Within HSE12s, PtNiAuGa (P4mm) is found to have a DOS within ~0.4 eV of E<sub>F</sub> of 0.257 states/eV per atom. Within r2SCAN meta-GGA, In3PAsSb (P-4m2) is found to have a length of lattice vector a of 4.379 Å and a unit-cell parameter c of 18.54 Å. Within HSE06 hybrid DFT, YScCu (P4/nmm) (remark: doubtful: it includes the strain energy of another functional's geometry) is found to have a formation enthalpy of -0.2 eV atom⁻¹. Lu<sub>5</sub>SbTeO<sub>12</sub> (P1) was studied in r²SCAN+D3(BJ), where its V/N equals 13 A^3/atom. Within r2SCAN meta-GGA, the AlLiSe2 (010) surface (Pna21, orthorhombic) (4.1 Å film) is found to have an E<sub>vac</sub> − E<sub>CBM</sub> of 2.9 eV. The point defect Pb<sub>Cd</sub> (site 2 of 2) in MgCd<sub>2</sub>Te<sub>3</sub> (Cc) (site fraction 1/12) was studied in HSE06 hybrid DFT, where its computed widest DOS gap near the Fermi level E<sub>F</sub> equals 1.537 eV and its computed energy separation between the highest filled and lowest empty states equals 1.537 eV. Experiment gives Gd2Sn2O7 (Fd-3m) a band gap of 4.9 eV (experimental value quoted from Pei et al.) and an ordered moment of 6 μB (pyrochlore, for Gd, 0.1 K, powder neutron diffraction). Gd2Sn2O7 (Fd-3m) was studied in HSE06 hybrid DFT, where its computed widest DOS gap near the Fermi level E<sub>F</sub> equals 4.534 eV, its computed energy separation between the highest filled and lowest empty states equals 4.534 eV and its maximum site-projected spin moment equals 6.930 μB. Within HSE06 hybrid DFT, copper-site boron in Cu2MgSiSe4 (Pmn21, No. 31) (1 in 8) is found to have a ΔE<sub>sub</sub> of 3.6 eV.